Compound, Symmetry, Case, Method, Remark, Result, measured
Al3V3N8, P-6, +1.5% shear strain between [1-100] and [0001], DFT-LDA, -, avg. NN distance rNN 1.767 angstrom; shortest N nearest-neighbour distance 1.721 angstrom; maximum first-shell N–neighbour separation r_max 1.911 angstrom, -
Fe3Ni3O8, "Imm2, orthorhombic", uniaxially strained by -0.8% along [001], DFT-LDA, doubtful, calculated electronic band gap 0.0 eV, -
HfScW2Mo2, Imm2, -, WC, -, calculated electronic band gap 0.0 eV, -
Ca3SiTe, P-6m2, -, r2SCAN+SOC, -, calculated smallest valence-to-conduction band gap at the same k-point 0.660 eV, -
In4Sb3As, "P3m1, trigonal", -, GGA-PBE, -, heat of formation -0.1 eV per atom, -
GeSiO4, Cmmm, +2.4% biaxial strain in the (001) plane, PET-OMAD-S (machine-learned potential), -, strain energy 12.26 meV/atom; half-trace of the in-plane stress tensor (compression negative) 8.877 GPa, -
In4Ga4P5As3, Cm, +1.6% uniaxial strain along [010], GGA-PBE, -, strain energy 1.740 meV/atom; uniaxial normal stress (compression negative) 1.443 GPa, -
Sn3Ge4S7, C2/m, -, GGA-PBE, -, heat of formation -0.3 eV per atom, -
SnCu5O6, "P3m1, trigonal", -, GGA-PBE, -, atomic volume 13 A^3/atom, -
Ga3PAsSb, "P3m1, trigonal", -1.5% (0001) biaxial strain, GGA-PBEsol, -, atomic volume 23 A^3/atom, -
Fe2Co2Pt, "R3m, rhombohedral", -, EAM (force field), -, polycrystalline shear modulus in the Voigt-Reuss-Hill approximation 44.88 GPa; E_Hill 122.9 GPa; C11 250.2 GPa; C12 126.8 GPa; C13 97.41 GPa; C33 265.9 GPa, -
SiP2O7, "P6_3/m, hexagonal", +2% (0001) biaxial strain, GGA-PBEsol, -, electron effective mass 0.54 m_0, -
WSnTe4, "P3m1, trigonal", -, r²SCAN, doubtful: it includes the strain energy of another functional's geometry, heat of formation 0.1 eV per atom, -
V6Rh7Ga16, "Fm-3m, cubic", -, GGA-PBE, -, largest local magnetic moment (spin contribution) 1.830 μ_B, -
Na2Cr3SbO8, "R-3m, rhombohedral", -, r²SCAN, -, total magnetic moment per atom 0.0 Bohr magnetons per atom, -
HfPt3Te8, C2/m, -, PBE+D3(BJ), -, mean Te-site bond distance (CN = 3) 2.758 angstrom, -
SiO2, Imma, -, HSE06@PBE, -, calculated smallest valence-to-conduction band gap at the same k-point 7.153 eV, "SiO2 (P42/mnm): optical gap 8.75 eV (single crystal, 290 K, optical absorption threshold)"
Na6CTe, Pmmm, -, WC, -, minimum optical phonon frequency ω_min at the Γ point (imaginary modes negative) -64.27 1/cm, -
Mo2S3Se, "P3m1, trigonal", -, PBE+D3(BJ), -, atomic volume 18 A^3/atom, -
SnGeSeTe, -, "nanosheet, +1.6% uniaxial strain along the shortest lattice vector, other dimensions fixed", HSE06@PBE, -, calculated electronic band gap 1.0 eV, -
M'-YTaO4, -, "uniaxially strained by +1.6% along [100], zero transverse strain", GGA-PBE, -, calculated electronic band gap 4.0 eV, "YTaO4 (P2/c): optical gap 5.1 eV (at an unstated temperature, from absorption and luminescence, on a powder)"
SnSeTe, P63mc, -, vdW-DF-cx, -, heat of formation -0.1 eV per atom, -
Hf3ZrO8, "Amm2, orthorhombic", -, PW91, doubtful: it includes the strain energy of another functional's geometry, energy relative to the I-42m ordering -0.116 meV/atom, -
ZnSiN2, "R3m, rhombohedral", -, DFT-LDA, -, mh* (harmonic average over directions) 0.644 m_0, -